ZnSnN2 (R3m) | PBE+D3(BJ) | volume 13.7 Å³ per atom
Ni2GeSi (Pmc21), +1.2% equibiaxial strain in (001) | PBEsol | volume 12.6 Å³ per atom
CdZn9 (Amm2), +1.5% biaxial strain in the (001) plane | PBEsol | volume 14.9 Å³ per atom
Zn2TeSe (P-4m2), +0.5% equibiaxial strain in (100) | PBE | volume 26.6 Å³ per atom
CsLaTi2S6 (P-6m2) | PW91 | volume 22.7 Å³ per atom
KSn2Cl5 (I4/mcm) | PBE | volume 29.7 Å³ per atom
Ba2CoVO6 (Pmm2) | PET-OMat-S (machine-learned potential) | volume 13.3 Å³ per atom
TaSiC2 (P3m1), +1.2% biaxial strain in the (0001) plane | PBEsol | volume 12.3 Å³ per atom
In2Al4NP5 (Cm) | r2SCAN | volume 20.2 Å³ per atom
ilmenite-type ZnSnO3 (R-3), +2% biaxial strain in the (0001) plane | PBEsol | volume 11.7 Å³ per atom
SiC (P3m1) | LDA | volume 10.4 Å³ per atom [lab value: SiC (R3m): volume 10.33 Å³/atom (diffraction)]
quartz-type GeO2, -1.2% equibiaxial strain in (0001) | PBE | volume 14.1 Å³ per atom [lab value: unstrained GeO2 (P3121): volume 13.54 Å³/atom (298 K, diffraction)]